DFT results

Compound, Symmetry, Case, Method, Remark, Result, measured
ZrHfO4, "C2/c, No. 15", -, MACE-MPA-0 (machine-learned potential), -, mean atomic volume 11.5 Å3/atom, -
monoclinic ZrO2, P21/c, -, DFT-PBE, -, mean atomic volume 12.0 Å3/atom, volume = 11.88 Å³/atom (diffraction)
Nb3CN2, P-6m2, -, DFT-PBE, -, unit-cell edge length a 2.991 Å; c-axis length 8.611 Å; density 7.933 g/cm³; mean NN distance 2.232 Å; d_min(C–first shell) 2.237 Å; distance from carbon to the furthest atom in its first coordination sphere 2.237 Å, -
Al2AsSb, P-4m2, -, PET-OMat-S (machine-learned potential), -, isotropic shear modulus μ (Hill approximation) 32.76 GPa; Young's modulus (Voigt–Reuss–Hill average) 82.57 GPa; elastic stiffness constant C11 107.7 GPa; elastic stiffness constant C12 22.60 GPa; elastic stiffness constant C13 42.12 GPa; elastic stiffness constant C33 87.75 GPa, -
Nb3Ta2ZrN6, "C2/m, No. 12", at 12 GPa, DFT-PBEsol, -, electronic DOS in a window of about ±0.4 eV centered on the Fermi energy 0.388 states/eV per atom, -
ferroelectric orthorhombic HfO2, -, +1% biaxial strain in the (001) plane, DFT-PBEsol, -, distance from hafnium to the furthest atom in its first coordination sphere 2.242 Å; out-of-plane strain normal to (001) -0.627 %, -
Al2NiNb, "I-4m2, No. 119", -, DFT-PBEsol, without LO-TO splitting, highest optical phonon frequency at Γ 373 cm⁻¹, -
Mo4S6SeTe, "Pm, No. 6", at 2 GPa, DFT (LDA), -, calculated bandgap 0.31 eV, -